Simulation summary

crystal; symmetry; case; functional; mean atomic volume [Å³/atom]; expt.
ZrMnGe; Pnma; -; DFT-PBE; 16.7; -
K4CuAlF8; C2/m; -3% biaxial strain in the (001) plane; DFT-PBEsol; 15.1; -
HfZrS4; Pmmn; -; DFT (r2SCAN); 20.6; -
PtCoNi6; R-3m; -; SevenNet-l3i5 (machine-learned potential); 11.5; -
WMoSi4; P4/mmm; +2% uniaxial strain along [110]; PET-OMat-S (machine-learned potential); 13.8; -
hexagonal gallium nitride; -; -; PET-MAD-S 1.6+D3(BJ) (machine-learned potential); 11.3; volume = 11.52 Å³/atom (diffraction)
sodium nickel oxide (NaNiO2); P-1; -; DFT-PBEsol; 9.8; NaNiO2 (C2/m): volume = 9.98 Å³/atom (diffraction)
BaAl4; I4/mmm; at 2 GPa; PET-OMat-S (machine-learned potential); 22.9; -
WTiRu2O8; P2/m; -0.75% uniaxial strain along [001]; DFT (r2SCAN); 10.7; -
cubic perovskite PTO; -; started as Pmmm; PBE+U; 12.7; PbTiO3 (P4mm): volume = 12.67 Å³/atom (158 K, diffraction)
W3Re; P2/m; +2% biaxial strain in the (001) plane; DFT-PBEsol; 15.8; -
Co3NiSi8; C2/m; -1% uniaxial strain along [100]; GFN1-xTB (tight binding); 13.8; -
WSSe; P-3m1; -; PET-MAD-S 1.6+D3(BJ) (machine-learned potential); 19.3; -
SiWO5; Pm; -; PET-OMat-S (machine-learned potential); 14.1; -
Mn2P2S3Se3; Cm; -; rev-vdW-DF2; 21.6; -
TiTaRuCu; P4mm; -; PET-OMat-S (machine-learned potential); 15.0; -
paraelectric SnPS3; -; +1.5% biaxial strain in the (001) plane; DFT-PBE; 24.6; unstrained SnPS3 (P21/c): volume = 22.66 Å³/atom (diffraction)
WMoSe2Te2; P3m1; -; PBE+D3(BJ); 21.8; -
Sn3Ge3Si4; Imm2; -; DFT-PBE; 25.7; -
CdZnW2O8; P2; +2.4% uniaxial strain along [100]; PET-MAD-S 1.6 (machine-learned potential); 11.8; -
ScGaAl2N4; P3m1; -; PET-MAD-S 1.6 (machine-learned potential); 11.6; -
GaAlP2; P3m1; -; revPBE; 21.2; -
tiemannite (mercury selenide); -; -; DFT (LDA); 28.2; volume = 28.15 Å³/atom (diffraction)
KNaFe2F7; Imm2; -; PBE+U; 14.3; -
Ge7Si3; R3m; -1.5% biaxial strain in the (0001) plane; PET-MAD-S 1.6 (machine-learned potential); 21.5; -
ScInCd2Al2O8; Pm; at 12 GPa; DFT (r2SCAN); 10.8; -
AuAgO8I2; R3m; -; PBE+D3(BJ); 31.7; -
HfZrSi2O8; I-4m2; -1.5% biaxial strain in the (110) plane; PET-OMat-S (machine-learned potential); 10.9; -
CdZn4S4Se; R3m; -0.75% biaxial strain in the (0001) plane; PET-MAD-S 1.6 (machine-learned potential); 21.1; -
monoclinic zirconium dioxide; -; -; DFT-PBE; 12.0; volume = 11.88 Å³/atom (diffraction)
Nb3W2Mo2; Fmm2; -; DFT (r2SCAN); 16.7; -
SnSi3C2Ge2; Cm; -1% uniaxial strain along [100]; DFT-PBE; 17.0; -